Computed values

Compound & Symmetry & Case & Method & Remark & Result & experiment \\
\hline
Ni$_{4}$SiGe$_{3}$ & #6 & uniaxially strained by +1.5% along [100], zero transverse strain & PBE & - & average nearest-neighbor distance 2.349 Å; min. Ge–1NN distance 2.357 Å; distance from Ge to its farthest first-shell neighbor 2.866 Å & - \\
HfZrCN & #156 & - & PW91 & - & N(E) within ~0.2 eV of E$_{F}$ 0.317 states/eV per atom; average Fermi velocity 5.088 10⁵ m/s & - \\
Li$_{3}$PO$_{4}$ & #31 & at the lattice parameters of Li$_{3}$VO$_{4}$ & r²SCAN & - & calculated bandgap energy 6.1 eV & unstrained Li3PO4 (Pnma): optical gap 8.16 eV (single crystal, 293 K, optical absorption edge at K = 100 cm-1) \\
B1-MoN & Fm-3m & - & PET-OMAD-S (machine-learned potential) & doubtful: the cell is unstable against strain in DFT & C$_{11}$ 501.6 GPa; C$_{12}$ 163.8 GPa; C$_{44}$ -24.94 GPa & - \\
Pb$_{4}$SnSe$_{5}$ & #166 & +1% (0001) biaxial strain & GFN1-xTB (tight binding) & - & volume per atom 25 Å³/atom & - \\
InGaO3 & Cm & +3% uniaxial strain along [010], other dimensions held & PBEsol & - & average nearest-neighbor distance 1.969 Å; min. Ga–1NN distance 1.898 Å; distance from Ga to its farthest first-shell neighbor 2.131 Å & - \\
Co & #225 & - & LAK & - & bulk modulus B 184 GPa & bulk modulus 182 GPa (300 K) \\
MnSb$_{2}$FeO$_{6}$ & #146 & - & SevenNet-l3i5 (machine-learned potential) & without LO-TO splitting & highest-frequency Γ mode without LO–TO splitting 586 cm^-1 & - \\
wurtzite ZnS & P63mc & - & PBE & - & volume per atom 20 Å³/atom & volume 19.81 Å³/atom (diffraction) \\
RuFe & #65 & - & PBE & - & cell parameter a 2.863 Å; length of lattice vector b 4.376 Å; unit-cell edge length c 4.234 Å; density 9.823 g cm⁻³; average nearest-neighbor distance 2.556 Å; minimum distance from Ru to any other atom 2.556 Å & - \\
NiCu$_{2}$ & #225 & - & HSEsol & - & calculated bandgap energy 0.0 eV & - \\
CrNbSe$_{4}$ & - & 2D form & revPBE & - & N(E) within ~0.2 eV of E$_{F}$ 0.242 states/eV per atom; degree of spin polarisation around E$_{F}$ 33.61 %; largest local spin magnetic moment μ$_{spin}$ 2.869 Bohr magnetons & - \\
BaPd2PAs & P4/mmm & +3% biaxial strain in the (001) plane & LDA & - & N(E) within ~0.2 eV of E$_{F}$ 0.338 states/eV per atom & - \\
NdOCl & #67 & -1% strain applied along the [100] axis & PBE & - & volume per atom 19 Å³/atom & unstrained NdOCl (P4/nmm): volume 18.25 Å³/atom (diffraction) \\
Sn$_{3}$Si$_{5}$C$_{4}$Ge$_{4}$ & #156 & - & r²SCAN & - & heat of formation 0.5 eV/atom & - \\
CaGa2H2 & P-3m1 & - & r²SCAN & doubtful & average nearest-neighbor distance 1.837 Å & - \\